Calculated properties

orthorhombic CoPt$_{2}$Ni(110) surface in Pmm2, #25, 4.3 Å thick by DFT (PBEsol) => magnetic moment per atom 0.88 Bohr magnetons per atom
monoclinic Fe$_{8}$Al$_{2}$Si(001) surface in C2/m, #12, 10.6 Å thick by HSE06 hybrid DFT => density of states N(E) averaged over approximately E$_{F}$ ± 0.2 eV 0.269 states/eV per atom, spin polarisation near the Fermi level -6.58 %, largest local magnetic moment (spin contribution) 3.111 μ_B
orthorhombic CoNi$_{3}$Al$_{3}$ in Imm2, #44 by MACE-MPA-0 (machine-learned potential) => frequency of the lowest Γ-point optical mode (negative values denote imaginary frequencies) 87.94 cm-1
monoclinic HgSnS(010) surface in P2$_{1}$/m, #11, 11.9 Å thick by DFT (PBEsol) => CBM depth below vacuum 4.18 eV
KAsSeO6 in P312, (11-20) surface, 9.7 Å film by DFT (PBEsol) => E$_{surf}$ 0.54 J/m^2
Sc$_{2}$Al$_{3}$Ge$_{2}$, (100) film, ≈10-Å-thick layer with the outermost Al substituted by Ga, indices in the ordered crystal's lattice basis by HSE06 hybrid DFT => work function 4.06 eV
tetragonal BaAu$_{2}$Ga$_{2}$ in P4/nmm, #129 by DFT (PBEsol) => density of states N(E) averaged over approximately E$_{F}$ ± 0.4 eV 0.544 states/eV per atom
Zr$_{4}$NbPd$_{3}$, (110) film, about 7 Å thick, with nickel in place of the outermost palladium by HSE06 hybrid DFT => calculated bandgap 0.00 eV
monoclinic BaLa$_{2}$SnO$_{6}$(001) surface in P2$_{1}$/c, #14, 17.4 Å thick by HISS => ionization potential 5.12 eV
hexagonal CsPbCO$_{3}$F in P$\bar{6}$m2, #187, substitutional Sn impurity at the Pb site (Sn$_{\mathrm{Pb}}$), 1/6 substitution by HSE06 hybrid DFT (remark: doubtful: the cell's symmetry or starting geometry may have kept it from a lower structure) => calculated maximum gap around the Fermi energy 4.207 eV, calculated HOMO-LUMO gap 4.207 eV [experiment: undoped CsPbCO3F (P-6m2): optical gap 4.15 eV (at an unstated temperature, by UV-visible diffuse reflectance)]
B1 tantalum monocarbide, substitutional Ag impurity at the Ta site (Ag$_{\mathrm{Ta}}$), 1/27 substitution by HSE03 => density of states N(E) averaged over approximately E$_{F}$ ± 0.4 eV 0.243 states/eV per atom
orthorhombic rhodium germanide by DFT-LDA => density of states N(E) averaged over approximately E$_{F}$ ± 0.2 eV 0.482 states/eV per atom